Sr4Zr3O10 (No. 139), ε_[100] = +1%, uniaxial by PBEsol → electron effective mass m* 0.51 m0
Hf3Pt2NiAl3 (No. 189), ε_[0001] = +2.4%, uniaxial by r²SCAN (remark: doubtful: the k-mesh, or the interpolation on it, may be too coarse) → E_strained − E_unstrained 1.856 meV/atom, applied uniaxial stress (σ > 0 for tension) 0.712 GPa
Sr4Bi2Se (No. 139) by r²SCAN → hole effective mass (harmonic mean over directions) 0.207 m0
Ti5Pt3Ni2Ge5 (No. 5), external pressure of 10 GPa by HSE06 → unit-cell edge length a 12.74 Å, b 5.699 Å, c-axis lattice parameter 9.000 Å, volumetric mass density 9.330 g/cc, average distance from each atom to its closest neighbor 2.427 Å, minimum distance from Ni to its nearest neighbors 2.402 Å
Rh4Ni3PtGe4 (No. 215), external pressure of 3 GPa by PET-OMAD-S (machine-learned potential) → atomic volume 14.3 Å3/atom
AuGaO2 (No. 194), cell parameters taken from AgGaO2 by PBEsol+D3(BJ) → DOS near E_F (about ±0.2 eV) 0.097 states/eV per atom
BaSrY2O5 (No. 2), P-1 configuration, 100% heteroatomic pairs by PBEsol → heat of formation -3.19 eV atom⁻¹
HfSc2Pt2Ag3 (No. 38) by OFR2 → DOS near E_F (about ±0.2 eV) 0.580 states/eV per atom
Mg4Pt2GaGe (No. 187) by PBEsol (remark: doubtful: two programs disagree under PBEsol) → refractive index at 193 nm 1.222
CsNbO3 (No. 160) by PBEsol → atomic volume 14.7 Å3/atom [experiment: CsNbO3 (P21/c): volume = 18.67 Å³/atom (diffraction)]
Zr6RuGa2 (No. 189) by SCAN → computed band gap 0.00 eV
Ir2CoAl4 (No. 123) by PBEsol → heat of formation -0.74 eV atom⁻¹
NbTiPt6 (No. 123) by MACE-MPA-0 (machine-learned potential) → shear modulus (VRH average) 97.26 GPa, E_Hill 258.0 GPa, c11 357.6 GPa, c12 193.0 GPa, c13 193.1 GPa, c33 353.9 GPa
CeZnIn (No. 194), (11-20) biaxial strain, ε = +2.25% by SevenNet-0 (machine-learned potential) → atomic volume 23.9 Å3/atom
Ca3Hf2Se7 (No. 139) by LDA (remark: doubtful: it includes the strain energy of another functional's geometry) → heat of formation -1.45 eV atom⁻¹
La2Mo2C3 (No. 12), (100) biaxial strain, ε = -1.5% by r²SCAN → E_strained − E_unstrained 4.470 meV/atom, mean in-plane normal stress in the tension-positive convention -2.872 GPa